DFT results

Task: estimate the PBEsol result for AgBr2HMg (P2/m).
Answer: formation enthalpy -0.60 eV per atom

Task: estimate the SevenNet-l3i5 (machine-learned potential) result for CuAgNiGa (F-43m).
Answer: lowest zone-center optical phonon frequency (negative if imaginary) 135.6 cm^-1

Task: estimate the LDA result for HfTaMoC3 (P-3m1) (at 10 GPa).
Answer: near-Fermi-level density of states (DOS, window half-width ≈ 0.4 eV) 0.344 states/eV per atom

Task: estimate the PBE result for a sheet of Cr2F3Cl3 (+2.4% uniaxial strain in its plane, at right angles to a shortest lattice vector, other dimensions held) (remark: doubtful).
Answer: EA 4.68 eV

Q: What does PBEsol give for InLiTe2 (R3m)?
A: The average volume per atom is 31.8 Å^3/atom.

Q: What does PBEsol give for MgCdS2 (R3m) (-1% biaxial strain in the (0001) plane)?
A: The lowest zone-center optical phonon frequency (negative if imaginary) is 56.34 cm^-1.

Task: estimate the r2SCAN result for CdHgSeTe (Pmm2) (-4.5% (010) biaxial strain).
Answer: length of lattice vector a 4.311 angstrom, b-axis lattice constant 4.726 angstrom, length of lattice vector c 6.046 angstrom, ρ 7.005 g cm⁻³, average nearest-neighbour interatomic distance 2.696 angstrom and shortest bond length from Cd to its first coordination sphere 2.666 angstrom

Task: estimate the LDA result for Bi2Ge2Se5 (P-3m1).
Answer: formation enthalpy -0.30 eV per atom

Experiment gives LuO4Ta (P2/c) at ambient pressure a volume of 11.92 Å³/atom (diffraction).
Task: estimate the PET-OMat-S (machine-learned potential) result for LuO4Ta (P-4m2) (at 4 GPa).
Answer: average volume per atom 11.0 Å^3/atom

Task: estimate the PBEsol result for blue gold (AuIn2).
Answer: near-Fermi-level density of states (DOS, window half-width ≈ 0.2 eV) 0.349 states/eV per atom, average electron speed at the Fermi level 11.35 10⁵ m/s, GH 22.00 GPa, aggregate Young's modulus Y (VRH) 59.72 GPa, elastic constant C11 94.27 GPa and elastic constant C12 57.23 GPa

Experiment gives CsBr (simple cubic, Pm-3m) at ambient pressure a melting point of 636 °C.
Task: estimate the r2SCAN result for CsCl-type CsBr (Pm-3m) (at 3 GPa).
Answer: Tm 1770 K

Q: What does rigid-ion Morse (force field) give for Ge3O8Si (Immm)?
A: The average volume per atom is 9.1 Å^3/atom.

Q: What does PBE give for MoTi (Cmmm)?
A: The average volume per atom is 15.9 Å^3/atom.

Task: estimate the PET-OMat-S (machine-learned potential) result for In3LiPt2 (R3m).
Answer: average volume per atom 21.9 Å^3/atom

Q: What does PET-OMAD-S (machine-learned potential) give for Al2Ga3InN6 (P3m1) (remark: without LO-TO splitting)?
A: The highest Γ-point phonon frequency is 769 cm^-1.

Q: What does PBEsol give for NiPdSn2 (Pmc21) (-3% [010] uniaxial strain)?
A: The average volume per atom is 17.6 Å^3/atom.